Calculated properties

- Hf2ZrS3Se3 (P3m1), at 2 GPa: GLLB-SC calculated energy band gap 0.76 eV
- Hf2Ti3VIn2C2 (Fmmm): SevenNet-0 (machine-learned potential) atomic volume 16.0 A^3/atom
- ErPdSb (F-43m): r2SCAN meta-GGA calculated energy band gap 0.00 eV; vs expt.: band gap = 0.28 eV (polycrystal, Arrhenius slope of high-temperature resistivity)
- Zr2Fe2Al (Immm): WC calculated energy band gap 0.00 eV
- FrK2F3 (P-3m1): HSE06 hybrid DFT bulk modulus B_0 27 GPa
- Sn2GeSi5 (P3m1), +1.6% biaxial (0001) strain at constant perpendicular cell length: TPSS calculated energy band gap 0.00 eV
- RaGa2H6 (R3m): GAM (remark: doubtful: it includes the strain energy of another functional's geometry) ΔE_f 0.04 eV/atom
- V2RuNiSn2 (I-42d), in the Ta2RuNiSn2 lattice: r2SCAN meta-GGA lowest optical phonon frequency at Γ (imaginary shown as negative) 71.94 1/cm
- MgTiIrGa (F-43m): SevenNet-l3i5 (machine-learned potential) (remark: without LO-TO splitting) ω_max(Γ) 249 1/cm
- SrCuCl4 (I4/mcm): HSE06 hybrid DFT (remark: not the ground state) calculated energy band gap 2.39 eV
- BeZn3Se4 (I-42m): HSE06 hybrid DFT atomic volume 21.5 A^3/atom
- B4AlN2As3 (R3m): r2SCAN+SOC (remark: doubtful: it includes the strain energy of another functional's geometry) ΔE_f -0.26 eV/atom